Simulation summary

compound; space group; measured; method; result
TaNb₃SeS₁₁; Pm, monoclinic; -; r²SCAN+D3(BJ); "D_calc 4.902 g cm⁻³; avg. NN distance r_NN 2.453 Å; a 9.447 Å; unit-cell edge length b 3.386 Å; c-axis lattice parameter 9.830 Å; cell angle beta (conventional cell) 106.2 °"
BaMoW₂Se₃; P2₁/m, monoclinic; -; r²SCAN; "D_calc 8.707 g cm⁻³; avg. NN distance r_NN 2.770 Å; a 9.058 Å; unit-cell edge length b 4.490 Å; c-axis lattice parameter 9.059 Å; cell angle beta (conventional cell) 119.8 °"
Sc₃GaAl₂P₆; C222, orthorhombic; -; HSE06; "D_calc 3.011 g cm⁻³; avg. NN distance r_NN 2.392 Å; a 6.356 Å; unit-cell edge length b 12.36 Å; c-axis lattice parameter 6.238 Å; mean Ga–neighbor distance (4 nearest neighbors) 2.351 Å"
Cu₂ZnIn₂S₅; Cm, monoclinic; -; r²SCAN; "D_calc 4.629 g cm⁻³; avg. NN distance r_NN 2.336 Å; a 20.26 Å; unit-cell edge length b 3.911 Å; c-axis lattice parameter 5.475 Å; cell angle beta (conventional cell) 105.7 °"
Ta3Cu2AuZn6; Cmmm; -; r²SCAN; "D_calc 11.87 g cm⁻³; avg. NN distance r_NN 2.628 Å; a 3.991 Å; unit-cell edge length b 12.00 Å; c-axis lattice parameter 7.356 Å; mean Cu–neighbor distance (12 nearest neighbors) 2.674 Å"
SrPbAl₂O₆; Fm3̄m, cubic; -; r²SCAN; "D_calc 6.861 g cm⁻³; avg. NN distance r_NN 2.044 Å; a 7.551 Å; mean Sr–neighbor distance (12 nearest neighbors) 2.670 Å; mean Pb–neighbor distance (12 nearest neighbors) 2.670 Å"
Sc4Al2As5Se; P1; -; PBEsol; "D_calc 4.886 g cm⁻³; avg. NN distance r_NN 2.616 Å; a 6.556 Å; unit-cell edge length b 6.560 Å; c-axis lattice parameter 6.624 Å; mean Sc–neighbor distance (6 nearest neighbors) 2.714 Å"
Pt₂MgGa₂; Cm, monoclinic; -; r²SCAN; "D_calc 10.96 g cm⁻³; avg. NN distance r_NN 2.584 Å; mean Mg–neighbor distance (6 nearest neighbors) 2.721 Å; mean Ga–neighbor distance (6 nearest neighbors) 2.654 Å"
A15 V₃Pd; -; a = 4.828 Å (diffraction); PBEsol; "D_calc 8.033 g cm⁻³; avg. NN distance r_NN 2.445 Å; a 4.750 Å; mean V–neighbor distance (14 nearest neighbors) 2.760 Å"
Fe5CoPtNi5; Cm; -; PBEsol; "D_calc 10.22 g cm⁻³; avg. NN distance r_NN 2.447 Å; a 10.69 Å; unit-cell edge length b 3.583 Å; c-axis lattice parameter 7.849 Å; cell angle beta (conventional cell) 116.6 °"
Ti4V2PdAu; Pm; -; r²SCAN; "D_calc 8.062 g cm⁻³; avg. NN distance r_NN 2.536 Å; mean Au–neighbor distance (12 nearest neighbors) 2.785 Å; mean Pd–neighbor distance (12 nearest neighbors) 2.774 Å"
YLu₃Zn₄P₄O₄; Pm, monoclinic; -; r²SCAN; "D_calc 6.915 g cm⁻³; avg. NN distance r_NN 2.281 Å; a 6.649 Å; unit-cell edge length b 3.840 Å; c-axis lattice parameter 10.24 Å; cell angle beta (conventional cell) 102.4 °"